DFT results

Hg3S2Se in P3m1 (at 3 GPa) was studied in GGA-PBEsol, where its lattice constant a equals 4.154 Å, its lattice constant c equals 10.21 Å, its density equals 8.109 g/cm³, its mean distance to the nearest neighbour equals 2.526 Å and its mean distance from the Hg site to its 4 nearest neighbours equals 2.548 Å.

MoPt2-type VPt2 in Immm (+1.2% biaxial strain in the (100) plane) was studied in r²SCAN, where its lattice constant a equals 2.706 Å, its lattice constant b equals 3.839 Å, its lattice constant c equals 8.483 Å, its density equals 16.62 g/cm³, its mean distance to the nearest neighbour equals 2.706 Å and its shortest distance from V to its first shell of neighbours equals 2.706 Å. Experiment gives VPt2 (Immm) a = 2.73, b = 3.8, c = 8.323 Å (diffraction, on the paper's own axes).